At the HSE06 hybrid DFT level, Re2As3P5 (P1) shows a calculated band gap of 0.51 eV.
At the DFT (PBEsol) level, intermetallic SrZnAg (P-6m2) (cell parameters taken from SrAuAg) shows a density of states within about 0.2 eV of the Fermi level of 0.611 states/eV per atom, a Drude plasma energy (mean over directions) of 5.297 eV, a Drude plasma energy (in the basal plane) of 5.778 eV, a Drude plasma energy (along c) of 4.172 eV, a resistivity times mean free path, ρλ (mean over directions) of 14.20 10⁻¹⁶ Ω m² and a resistivity times mean free path, ρλ (in the basal plane) of 12.15 10⁻¹⁶ Ω m².
According to PET-OMat-S+D3(BJ) (machine-learned potential), the cadmium mercury zinc sulfide CdHgZn2S4 (P-42m) has a lowest optical phonon at the zone centre (negative if imaginary) of 39.12 cm⁻¹, a mean lattice thermal conductivity at 300 K of 3.795 W/(m K), a lattice thermal conductivity across the c axis at 300 K of 4.092 W/(m K), a lattice thermal conductivity along the c axis at 300 K of 3.201 W/(m K) and a mean lattice thermal conductivity at 300 K with a single isotope of each element of 3.924 W/(m K).
At the vdW-DF3-opt1 level, the calcium scandium gold oxide Ca2ScAuO6 (Fm-3m) shows a lowest optical phonon at the zone centre (negative if imaginary) of -234.8 cm⁻¹.
At the GW (G0W0 from HSE06) level, GeSi2 (P-3m1) (+1% biaxial strain parallel to (0001), zero out-of-plane strain) shows a calculated band gap of 1.24 eV.
According to r2SCAN meta-GGA, intermetallic TaNbZn2 (P4/mmm) has a phonon-limited resistivity at 300 K of 12.0 μΩ cm.
At the PET-MAD-S 1.6 (machine-learned potential) level, TiSnGe2O8 (Imm2) shows a shear modulus (Hill average) of 119.5 GPa, a Young's modulus (Hill average) of 304.4 GPa, a Poisson's ratio (Hill average) of 0.273, a longitudinal speed of sound in a polycrystal of 8.050 km/s, a transverse speed of sound in a polycrystal of 4.495 km/s and an elastic Debye temperature of 685.0 K.
According to r2SCAN+D3(BJ)-ATM, the calcium cadmium oxide Ca2CdO3 (Immm) (remark: without LO-TO splitting) has a highest zone-center phonon of 748 cm⁻¹.
At the DFT (PBEsol) level, trigonal BaSi2 (P-3m1) shows a volume of 24.4 Å³ per atom. Measurements on BaSi2 (P-3m1) find a volume of 25.20 Å³/atom (diffraction).
At the DFT (PBEsol) level, intermetallic LaAgGa2Al (I-4m2) shows an elastic constant C33 of 154.3 GPa, an elastic constant C44 of 64.56 GPa, a Drude plasma energy (mean over directions) of 3.853 eV, a Drude plasma energy (in the basal plane) of 4.258 eV, a Drude plasma energy (along c) of 2.876 eV and a resistivity times mean free path, ρλ (mean over directions) of 23.06 10⁻¹⁶ Ω m².
According to DFT-LDA, intermetallic Mg2Zr3In3 (C222) has a density of states within about 0.4 eV of the Fermi level of 0.922 states/eV per atom.
According to HSE06 hybrid DFT, the cesium osmium fluoride CsOsF6 (R-3) has a magnetic moment of 0.38 μB per atom.